DFT results

NaSi2N3 [No. 36], (110) surface
functional: DFT-r2SCAN
surface energy: 1.6 J/m²

chalcopyrite CdSiP2
functional: r2SCAN+rVV10
volume: 21 Å³ per atom

K2AuBi [No. 63], (100) surface
functional: DFT-r2SCAN
surface energy: 0.2 J/m²

NaInSe2 [No. 166], (10-14) surface
functional: DFT-r2SCAN
ionization potential: 5.4 eV

BaSe2O5 [No. 14]
functional: DFT-HSE06
calculated band gap: 4.9 eV

NiCrO4 [No. 13]
functional: DFT-HSE06
volume: 10 Å³ per atom
observed: NiCrO4 (Cmcm): volume 11.57 Å³/atom (diffraction)

Bi3SbS6 [No. 11]
functional: r2SCAN+rVV10
shear modulus: 12 GPa
Young's modulus: 31 GPa

rhombohedral Ca3SiO5
functional: DFT-r2SCAN
volume: 14 Å³ per atom
observed: volume 13.10 Å³/atom (diffraction)

Mg4Rh3Au [No. 166]
functional: DFT-r2SCAN
shear modulus: 61 GPa
Young's modulus: 158 GPa

NiCrTiS4 [No. 74]
functional: PBEsol+DMFT at 600 K with a fixed double counting
magnetic ions' share of the states at the poorer edge of the gap by DMFT, taken as 0 if there is no gap or a wide band sets it: 0.00 %

Rb2KAsBr6 [No. 225]
functional: AFQMC on cohesion (with the RPA's size correction)
cohesive energy by AFQMC: 2.748 eV per atom
share of the cohesive energy that comes from correlation: 40 %

Zn2TeS [No. 122], (110) surface
functional: DFT-r2SCAN
surface energy: 0.4 J/m²